Calculated properties

- cubic CuFeO₆Sr₂ (Fm3̄m): revPBE net spin moment 0.34 μB/atom
- rhombohedral BaCoO₈V₃ (R3̄m): PBE+U net spin moment 0.46 μB/atom
- TiFeO2F2 (C2/c): PBE+U net spin moment 0.00 μB/atom
- hexagonal CoRu (P6₃/mmc): DFT-PBEsol net spin moment 0.60 μB/atom
- D88 Si₃V₅: DFT-PBE (remark: doubtful) net spin moment 0.00 μB/atom
- cubic Co₂F₆KRb (Fm3̄m): rSCAN net spin moment 0.00 μB/atom
- tetragonal BaMgO₄V (I4mm): DFT-PBEsol net spin moment 0.11 μB/atom
- CaRuO3 (I4/mcm), on the lattice of SrRuO3: revPBE net spin moment 0.38 μB/atom
- pyrophanite (MnO₃Ti), -4.5% biaxial strain in (0001), no Poisson relaxation: DFT-PBE net spin moment 0.00 μB/atom
- trigonal SSe₂V₂ (P3̄m1), pressurized to 1 GPa: DFT (LDA) net spin moment 0.68 μB/atom
- rhombohedral FeNaO₆Sc₂ (R3̄): DFT (LDA) net spin moment 0.30 μB/atom
- HfTiMoS6, sheet: DFT-PBEsol net spin moment 0.10 μB/atom
- rhombohedral BaBi₂Co₂O₈ (R3̄): DFT-r2SCAN net spin moment 0.00 μB/atom
- GdOBr (P4/nmm), -2% biaxial strain in the (001) plane: TPSS net spin moment 2.33 μB/atom
- orthorhombic Co₃Cu (Cmmm): WC net spin moment 1.23 μB/atom
- SbFeO2F2 (C2/c), at 2 GPa: DFT-r2SCAN net spin moment 0.00 μB/atom
- orthorhombic Al₄Co₂IrNi (Pmmm): DFT-PBE net spin moment 0.09 μB/atom
- tetragonal O₆Pb₂RuTi (I4/m): DFT (LDA) net spin moment 0.00 μB/atom
- orthorhombic CdO₃V (Cmcm), input structure: Cmcm, No. 63: DFT-PBEsol net spin moment 0.20 μB/atom; vs experiment: CdO3V (Pnma): net moment 0.2 μB/atom (roughly, at 2 K, by SQUID magnetometry, on a polycrystal)
- orthorhombic F₇NiPbRb (Cmcm): PBE+U net spin moment 0.00 μB/atom
- goethite (FeHO₂) (Pnma), +1.5% uniaxial strain parallel to [100]: r²SCAN+rVV10 net spin moment 0.00 μB/atom
- tetragonal Cr₂GdGe₂ (I4/mmm): DFT-r2SCAN (remark: doubtful) net spin moment 2.61 μB/atom
- KCrSSe (R3m): DFT-PBE net spin moment 0.75 μB/atom
- rhombohedral Cr₂GeSiTe₆ (R3): revPBE net spin moment 0.60 μB/atom
- cubic CoMoNi₂ (F4̄3m): BLYP net spin moment 0.21 μB/atom
- orthorhombic Cs₂FeMnS₄ (Imm2): optB88-vdW (remark: not the ground state) net spin moment 0.53 μB/atom
- orthorhombic CoCu (Pmm2), under biaxial strain of -1.5% in the (001) plane: DFT-PBE net spin moment 0.76 μB/atom
- monoclinic MgMnS₂ (C2/m), applied [001]–[010] shear of +2.25%: DFT (LDA) net spin moment 0.00 μB/atom
- monoclinic Fe₂MnNi (P2/m): DFT (LDA) net spin moment 0.38 μB/atom
- orthorhombic ordered VSe₁.₅Te₀.₅ (Pmn2₁), constrained to the Mo₂Se₃Te lattice: PBE+D3(BJ) net spin moment 0.29 μB/atom
- orthorhombic CrNaO₄Rh (Imma): DFT-r2SCAN net spin moment 0.00 μB/atom
- LiScFe2O4 (P4/mmm): AM05 net spin moment 0.71 μB/atom